Computed values

NSc (space group P6_3mc), on the lattice of InN by DFT-LDA => C33 135.3 GPa, C44 59.99 GPa, νH 0.287, longitudinal wave velocity of the polycrystalline aggregate 7.424 km s⁻¹, transverse wave speed cT in a polycrystalline solid 4.061 km s⁻¹, θD from elastic constants 545.3 K; vs lab value: unstrained NSc (Fm-3m): Debye temperature = 721 K
AuBrPSb (space group P3m1), on the lattice of AuSbPCl by PBE+D3(BJ) => avg. NN distance rNN 2.466 Å, average distance from the Br site to its first coordination shell 2.699 Å
Ca3N4SrZn2 (space group Amm2), +0.75% biaxial strain in the (001) plane by SevenNet-0 (machine-learned potential) => atomic volume 17.4 A^3/atom
Ga3AsSb2 (space group I-4m2), on the lattice of In3AsSb2 by PET-MAD-S 1.6 (machine-learned potential) => lowest zone-center optical phonon frequency (negative if imaginary) 65.50 cm-1
HfN4Ti2Zr (space group Cmme) by PW91 (remark: doubtful: it includes the strain energy of another functional's geometry) => E_form -1.75 eV per atom
rock-salt SeSn, +0.8% biaxial strain in the (001) plane by DFT (PBEsol) (remark: without LO-TO splitting) => highest optical phonon frequency at Γ 37 cm-1
Sn4S5Se3 (space group P3m1), -0.5% biaxial strain in the (0001) plane by PBE+D3(BJ) => E_strain 0.540 meV/atom, ⟨σ∥⟩ (tension positive) -0.697 GPa
BiLi2O6V (space group R3), on the lattice of Li2NbBiO6 by mBJ => calculated bandgap energy 2.07 eV
NiRu2 (space group P-3m1) by DFT (PBEsol) => E_form 0.15 eV per atom
AlInLaN3 (space group P3m1) by PBE+SOC => effective mass of electrons 0.47 m₀
Zn2SSe (space group P3m1), +2% biaxial strain in the (0001) plane by DFT (PBEsol) => out-of-plane strain ε⊥ for the (0001) orientation -1.208 %
HgSSeZn (space group P3m1), +0.5% biaxial strain in the (11-20) plane by DFT (PBEsol) => length of lattice vector a 4.033 Å, c 6.819 Å, density 6.551 g/cm³, avg. NN distance rNN 2.444 Å, shortest bond length from S to its first coordination sphere 2.410 Å, distance from sulfur to the furthest atom in its first coordination sphere 2.510 Å
PdRu2Si3 (space group P4mm) by SevenNet-l3i5 (machine-learned potential) (remark: without LO-TO splitting) => highest optical phonon frequency at Γ 607 cm-1
NbO6Sr2Ti (space group P4/mmm), -3% uniaxial strain along [100] by DFT (PBEsol) => D(E) averaged from about 0.2 eV below to about 0.2 eV above EF 0.185 states/eV per atom, E_strain 13.11 meV/atom, uniaxial tensile stress (negative in compression) -11.58 GPa
As2V2O7 (space group P21/c) by DFT (r2SCAN) => magnetic moment per atom 0.00 μB per atom
BO4V (space group I-4), +1.6% uniaxial strain along [110] by DFT (r2SCAN) => effective mass of electrons 2.60 m₀
FeS4Sb (space group P-6m2) by DFT (PBEsol) => magnetic moment per atom 0.28 μB per atom
Ge3Pt5Si2Ti5 (space group R3m), +1.2% biaxial strain in the (0001) plane by SevenNet-0 (machine-learned potential) => atomic volume 17.7 A^3/atom
PtSi4Ti3 (space group Pm) by MACE-MPA-0 (machine-learned potential) (remark: without LO-TO splitting) => highest optical phonon frequency at Γ 357 cm-1
NiFe (space group C2/m), -0.75% biaxial strain in the (100) plane by DFT (PBE) => magnetic moment per atom 1.63 μB per atom; vs lab value: unstrained Fe0.5Ni0.5 (alloy, Fm-3m): saturation moment per atom = 1.65 μB (magnetisation)
AlCV2 MAX phase by DFT (r2SCAN) => D(E) averaged from about 0.2 eV below to about 0.2 eV above EF 0.545 states/eV per atom
CdO2Sn, nanosheet by DFT (PBEsol) => calculated direct band gap 2.533 eV
Ta (space group Im-3m) by DFT (PBEsol) => D(E) averaged from about 0.2 eV below to about 0.2 eV above EF 1.308 states/eV per atom, avg. Fermi velocity vF 6.118 10⁵ m/s, modulus of rigidity (Hill average) 69.56 GPa, Young's modulus (Voigt–Reuss–Hill average) 187.6 GPa, C11 287.9 GPa, C12 165.9 GPa; vs lab value: shear modulus = 69.2 GPa (bcc), Young's modulus = 185 GPa (annealed), C11 = 266 GPa (bcc, 298 K), C12 = 154.46 GPa (cubic, single crystal, 298 K)
ordered W0.5Mo0.5O2 (space group Cmmm), +1.5% uniaxial strain along [010] by DFT (PBE) => N(EF) 0.292 states/eV per atom, E_strain 4.503 meV/atom, uniaxial tensile stress (negative in compression) 8.593 GPa